When Ba2Cu3 (R-3m) is calculated with GGA-PBEsol, the DOS within ~0.4 eV of EF is 0.510 states/eV per atom.
When Sr3Pb3Sn2O2 (R-3m) (1/1 superlattice) is calculated with HISS, the DOS within ~0.4 eV of EF is 0.203 states/eV per atom, the Voigt–Reuss–Hill shear modulus is 29.44 GPa, the E_VRH is 74.52 GPa, the Poisson's ratio νH in the Hill approximation is 0.266, the polycrystalline longitudinal elastic wave velocity vl is 3.551 km s⁻¹ and the S-wave velocity of the polycrystalline material is 2.006 km s⁻¹.
We ran r²SCAN on W6SnPb (F4132) (2/2 superlattice) and found that its spectral reflectance at 589 nm is 55.95 %, its RI at 589 nm is 4.657, its k at 589 nm is 3.208, its RI at 193 nm is 1.835 and its k at 193 nm is 2.438.
When MgVIrZn (F-43m) is calculated with GGA-PBEsol, the spectral reflectance at 589 nm is 58.85 %, the RI at 589 nm is 2.729, the k at 589 nm is 3.552, the RI at 193 nm is 1.294 and the k at 193 nm is 1.911.
When ordered K0.5Na0.5InAs (Cm) (1/1 superlattice) is calculated with HSE, the average volume per atom is 29.4 Å3/atom.
We ran r²SCAN on YCu3AsP (P3m1) (1/1 superlattice) and found that its density is 6.863 g/cm3, its mean nearest-neighbour distance is 2.504 Å, its lattice parameter along the a axis is 4.021 Å, its c-axis length is 6.662 Å, its average nearest-neighbor distance around P (CN = 3) is 2.370 Å and its average nearest-neighbor distance around As (CN = 3) is 2.440 Å.
We ran PBEsol+DMFT on Fe3CoPdPt (P2/m) (1 + 1 superlattice) and found that its largest lasting magnetic moment of any d shell in the paramagnetic regime is 2.466 μ_B and its largest instantaneous d-shell magnetic moment is 2.731 μ_B.
We ran LDA on Mg2TiVIr2Zn2 (P-4m2) (1/1 superlattice) and found that its average volume per atom is 14.1 Å3/atom.
We ran PBEsol+SOC on Fe2Pt2NiAuCu2 (P-4m2) (2/2 superlattice) and found that its calculated Eg is 0.00 eV.
When Pt2Ni (I4/mmm) is calculated with LDA, the ΔEf is -0.06 eV/atom.
When TiCo2Si (Fm-3m) is calculated with PBEsol+DMFT, the calculated Eg is 0.00 eV.
When Cu3Ag3Sn2 (Pmm2) (1/1 superlattice) is calculated with HSE (remark: doubtful: it includes the strain energy of another functional's geometry), the ΔEf is 0.02 eV/atom.
We ran GGA-PBEsol on ordered IrSn0.5Ge0.5 (P-3m1) (4/4 superlattice) and found that its spectral reflectance at 589 nm is 60.06 %, its RI at 589 nm is 2.181, its k at 589 nm is 3.424, its RI at 193 nm is 1.748 and its k at 193 nm is 2.574.
We ran MACE-MPA-0 (machine-learned potential) on HfZrIr3Ni3 (Pmmm) (2/2 superlattice) and found that its Voigt–Reuss–Hill shear modulus is 114.5 GPa, its E_VRH is 292.4 GPa, its Poisson's ratio νH in the Hill approximation is 0.277, its polycrystalline longitudinal elastic wave velocity vl is 5.051 km s⁻¹, its S-wave velocity of the polycrystalline material is 2.806 km s⁻¹ and its Debye temperature ΘD from the average sound velocity is 380.7 K.
We ran GGA-PBEsol on TiS2 (I-42d) and found that its average volume per atom is 24.1 Å3/atom. Experimentally, TiS2 (C2/m) has a volume of 39.12 Å³/atom (diffraction).
When Li2Au2Ni (Pmmn) (2/2 superlattice) is calculated with GGA-PBEsol (remark: doubtful), the magnetization M is 0.05 μB per atom.